Simulation summary

According to DD-r²SCANH with spin-orbit coupling, Mo$_3$S$_6$Br$_2$ (#38) has a calculated E$_g$ of 1.5 eV.
According to PBEsol, ilmenite-type zinc metagermanate (#148) has a total magnetic moment per atom of 0.0 μ_B/atom.
According to r²SCAN+rVV10, CsPdPtS$_3$ (#12) has an atomic volume of 25 Å³ per atom.
At the a learned potential, on a structure that the potential relaxed and DFT didn't level, Ni$_4$ZnSb$_2$ (#136) shows a mean atomic volume of the structure optimised with a machine-learned potential and not with DFT of 15.00 Å³ per atom, an energy of formation ΔE$_f$ from a machine-learned interatomic potential at the geometry optimized with that potential rather than DFT of -0.181 eV atom⁻¹ and an energy relative to competing phases from a machine-learning potential, on a geometry optimized with the potential but not with DFT of 115 meV per atom.
At the r2SCAN level, M-type lutetium tantalate (#15) shows a density ρ of 9.82 g/cm^3, a ΔE vs. competing phases of -60 meV per atom and an E$_{coh}$ of 7.46 eV atom⁻¹. When LuTaO4 (phase not stated) is measured, the density is 9.75 g/cm³.
At the r2SCAN level, pentatungsten trisilicide (W$_5$Si$_3$) (#140) shows an atomic volume of 14 Å³ per atom.
At the BEEF-vdW level, PbTi$_2$SnO$_6$ (#2) (compare: mixture) shows an E$_f$ (BEEF-vdW) of -2.350 eV atom⁻¹, a BEEF-vdW ensemble standard deviation of the formation energy of 0.232 eV atom⁻¹, a spread in the energy relative to the mixture of competing phases of 31 meV per atom and a fraction of the ensemble in which it is lower in energy than the mixture of competing phases of 92 %.
At the r²SCAN+rVV10 level, sulvanite-type copper vanadium telluride shows a total magnetic moment per atom of 0.0 μ_B/atom.
According to HSE06, indium fluoride (InF$_3$) (#167) has a calculated minimum direct band gap of 6.51 eV. In experiments on it, the band gap is 8.2 eV.
At the HSE06+D3 level, bismuth chloride (BiCl$_3$) (#36) shows an atomic volume of 25 Å³ per atom. In the lab, BiCl3 (Pna21) shows a volume of 27.58 Å³/atom (diffraction).
At the r2SCAN level, the (101) surface of BaRh (Pnma) shows a surface formation energy of 0.5 J/m^2.
According to r2SCAN, AcNiAl (P-62m) has a density ρ of 7.88 g/cm^3, a ΔE vs. competing phases of 81 meV per atom, an E$_{coh}$ of 4.30 eV atom⁻¹ and a density of states at the Fermi level of 0.74 per eV per atom.
According to B3LYP-D3(BJ) energies with OrbMol vibrations in transition-state theory and a hole-coating simulation, Si(OCH3)[N(CH3)2]3 at a temperature of 200 °C has a log10 of the fractional coverage θ on the less reactive surface of -9.49.
At the RPBE with the computational hydrogen electrode level, Rh-covered Ru(0001) at a strain of −1.5% shows an oxygen reduction reaction (ORR) overpotential of 1.15 V and an overpotential for the hydrogen evolution reaction of 0.17 V.
According to r2SCAN, the (111) surface of chalcopyrite copper gallium sulfide (remark: may be polar) has a surface formation energy of 0.7 J/m^2.
At the r2SCAN level, ScOs$_2$SiC (#63) shows a density ρ of 10.70 g/cm^3, an E$_{coh}$ of 6.98 eV atom⁻¹ and a density of states at the Fermi level of 0.436 per eV per atom.